{"formula": "hexagonal CdS (cadmium sulphide)", "sg": "P6_3/mmc", "experiment": "CdS (F-43m): highest zone-centre phonon 246 cm⁻¹ (film, 4.1 nm, 100 K, in situ resonant Raman)", "xc": "rev-vdW-DF2", "remark": "without LO-TO splitting", "highest-frequency Γ mode without LO–TO splitting [cm^-1]": 259}
{"formula": "Ti4MoCN4", "sg": "Imm2", "xc": "SevenNet-0 (machine-learned potential)", "remark": "without LO-TO splitting", "highest-frequency Γ mode without LO–TO splitting [cm^-1]": 538}